Calculated properties

| formula | space group | system | method | remark | result | measured |
|---|---|---|---|---|---|---|
| CrNi3Zn2 | P4/mmm | - | PET-OMat-S (machine-learned potential) | - | wavenumber of the lowest-lying optical phonon at the Brillouin zone centre (negative if imaginary) 100.5 cm^-1 | - |
| layered lithium niobite | - | -3% uniaxial strain along [11-20] | r2SCAN | - | c-axis lattice parameter 10.48 angstrom; calculated density 5.855 g/cc; average nearest-neighbour interatomic distance 2.086 angstrom; shortest Nb nearest-neighbour distance 2.116 angstrom; first-shell Nb bond distance (max.) 2.150 angstrom; mean transverse normal strain 0.605 % | unstrained LiNbO2 (P63/mmc): a = 2.9, c = 10.46 Å (experimental value quoted from earlier work) |
| CuHfSi2 | P4/nmm | +1.2% biaxial strain in the (001) plane | r2SCAN+SOC | - | atomic volume 15 Å^3/atom | - |
| CSiTi2 | P4/mmm | - | LDA | - | density of states within about 0.2 eV of the Fermi energy 0.206 states/eV per atom; Fermi velocity averaged over the Fermi surface 3.339 10⁵ m/s; Voigt–Reuss–Hill shear modulus 91.74 GPa; Hill Young's modulus EH 235.1 GPa; C11 310.2 GPa; C12 161.2 GPa | - |
| BrIrTe | P3m1 | - | r2SCAN+D3(BJ) | - | calculated Eg^dir 1.615 eV | - |
| Ca2CoPt3 | R-3m | - | HSE06 | not the ground state | atomic volume 18 Å^3/atom | - |
| HfSe6Sn2 | C2/m | on the lattice of TiSn2Se6 | HSE12 | - | calculated band gap 1.0 eV | - |
| CoNi4Pd | P3m1 | +2.4% uniaxial strain along [11-20] | PBEsol | without LO-TO splitting | maximum zone-center phonon frequency (no LO-TO splitting) 298 cm^-1 | - |